DFT results

PBE gives cubic Na3CuCl4 [P-43m] a bulk modulus K of 22 GPa.

AM05 gives tetragonal HfNb2N3 [P4/mmm] an E_form of -1.54 eV per atom.

SCAN gives rubidium-intercalated graphite (RbC8) (uniaxially strained by +2.4% along [010]) (remark: doubtful) a DOS within ~0.4 eV of EF of 0.179 states/eV per atom.

GFN1-xTB (tight binding) predicts that WMoSe4 [P-6m2] (+2.25% biaxial strain in the (0001) plane, other dimensions held) has a strain energy Es of 10.69 meV per atom and an average in-plane normal stress (+ tensile, − compressive) of 3.753 GPa.

HSE06@PBE gives trigonal GaNO4 [P3_221] a calculated band gap of 5.50 eV.

SCAN predicts that rhombohedral BiScS3 [R3c] (at 0.5 GPa) has a calculated band gap of 1.83 eV.

LDA predicts that trigonal Nb2Si3C3Sn2 [P3m1] has a DOS within ~0.2 eV of EF of 0.698 states/eV per atom.

PET-OMAD-S (machine-learned potential) predicts that In4AlPAs4 [Cm] (-3% biaxial strain in the (010) plane, other dimensions held) has a strain energy Es of 21.96 meV per atom and an average in-plane normal stress (+ tensile, − compressive) of -4.716 GPa.

LDA predicts that Cs2ClBr [P4/mmm] (+2.4% biaxial strain in the (001) plane) has a lowest optical-branch frequency at the BZ center (negative for an imaginary mode) of 38.96 cm⁻¹.

PBEsol gives NaLiS2 [P63/mmc] (-0.8% uniaxial strain along [1-100]) a hole conductivity effective mass (directional harmonic mean) of 0.680 m₀, a strain energy Es of 0.198 meV per atom and an applied uniaxial stress (σ > 0 for tension) of -0.362 GPa.

Experiment gives unstrained Se (P21/c) a volume of 30.28 Å³/atom (diffraction). MACE-MPA-0 (machine-learned potential) predicts that Se [Pm-3m] (+3.6% biaxial strain in the (001) plane) has an atomic volume of 24.4 Å³ per atom.

r2SCAN predicts that rhombohedral LaYO3 [R-3c] (at 2 GPa) has a lattice constant a of 6.033 Å, a length of lattice vector c of 14.48 Å, a density of 6.022 g/cc, an average nearest-neighbor distance of 2.249 Å and a mean bond length between the Y site and its 6 nearest neighbours of 2.235 Å.